Simulation summary

| formula | space group | system | functional | mean atomic volume [Å3/atom] | measured |
|---|---|---|---|---|---|
| HfPtCo2Ni2 | P-4m2 | 4 + 4 superlattice | PBEsol | 12.4 | - |
| LiCo2Si | Fm-3m | - | r2SCAN | 9.9 | - |
| rock-salt KCl | Fm-3m | - | AFQMC | 30.2 | volume 31.08 Å³/atom (298 K, diffraction) |
| Cs2Zn2AsP | P-6m2 | 1 + 1 superlattice | SCAN+rVV10 | 29.0 | - |
| SnPbMg2Se2Te2 | P3m1 | 2 + 2 superlattice | HSE06 | 32.0 | - |
| Ti2Zn3Rh3 | R-3m | 2 + 2 superlattice | r2SCAN | 14.3 | - |
| ordered Ta0.5Nb0.5As2 | P2/c | 2 + 2 superlattice | r2SCAN | 18.1 | - |
| CsAuSeS | Pmc21 | 2 + 2 superlattice | PBEsol | 29.9 | - |
| Li2Au2SeS | Amm2 | 1 + 1 superlattice | HSE06 | 24.0 | - |
| Cd2HfAlPd4 | P4/nmm | 2 + 2 superlattice | PET-MAD-S 1.6 (machine-learned potential) | 16.5 | - |
| CoNiPt2 | Pmmm | 3 + 3 superlattice | EAM (force field) | 12.7 | - |
| Ba2AgIrS4 | C2/m | 1 + 1 superlattice | r2SCAN+rVV10 | 25.3 | - |